## RuNi (Pmmn)
MACE-MPA-0 (machine-learned potential) results
V/N: 13 Å3/atom

## Mg2RuGa3 (R-3m)
SevenNet-l3i5 (machine-learned potential) results
C44: 37.87 GPa
Poisson's ratio νH in the Hill approximation: 0.366
aggregate compressional wave velocity VP: 4.836 km s⁻¹
polycrystalline shear wave velocity: 2.224 km s⁻¹
Debye characteristic temperature from elastic data: 291.4 K

## Ni2AgCuIn2 (P3m1), -1% biaxial strain in the (11-20) plane
AM05 results
density of electronic states g(E) within roughly 0.2 eV on either side of the Fermi level: 0.475 states/eV per atom

## BaS3 (Aea2)
PBEsol+D3 results
lowest q = 0 optical phonon frequency ν_opt (minus sign if imaginary): 51.09 cm-1

## HfIr2Cu (P4/mmm)
rev-vdW-DF2 results
lowest q = 0 optical phonon frequency ν_opt (minus sign if imaginary): 111.6 cm-1

## CuPtAgAl (F-43m)
BLYP results
remark: without LO-TO splitting
highest Γ-point phonon frequency: 204 cm-1

## Ti4CuAlN2 (P-6m2)
DFT (r2SCAN) results
V/N: 13 Å3/atom

## Ba4SrTe5 (R-3m)
DFT (PBEsol) results
formation enthalpy: -1.8 eV per atom

## AlInN2 (P-4m2), +1% uniaxial strain along [100]
DFT (PBEsol) results
remark: doubtful
mean electronic dielectric constant ε∞: 6.425
n∞ (orientational average): 2.535

## NaAg4Br5 (I4/mmm), +0.8% biaxial strain in the (001) plane
DD-RSH-CAM results
calculated minimum vertical band gap: 4.565 eV

## wurtzite InSb (P63mc)
DFT (r2SCAN) results
unit cell dimension a: 4.623 angstrom
c-axis lattice parameter: 7.610 angstrom
crystal density: 5.578 g/cc
average nearest-neighbour interatomic distance: 2.836 angstrom
smallest first-neighbour distance of indium: 2.836 angstrom
maximum first-shell In–neighbour separation r_max: 2.846 angstrom
measured: InSb (F-43m): density 5.78 g/cm³ (300 K); InSb (P63mc): a = 4.571, c = 7.522 Å (nanostructure, X-ray diffraction)

## ordered ZnSn0.5Si0.5As2 (I-42m), -0.8% biaxial strain in the (001) plane
hybrid DFT (HSE06) results
lowest q = 0 optical phonon frequency ν_opt (minus sign if imaginary): 71.01 cm-1

## Sc2IrCo (Fm-3m)
PBEsol+SOC results
calculated band gap: 0.0 eV

## Lu2Ti2O7 (C2/m), +1.5% uniaxial strain along [001]
r²SCAN+SOC results
V/N: 14 Å3/atom

## Be4CdTe5 (I-4m2), -1.6% uniaxial strain along [001]
DFT (PBEsol) results
V/N: 24 Å3/atom

## ordered PtAl0.75Ga0.25Ge (P-43m)
AM05 results
formation enthalpy: -0.6 eV per atom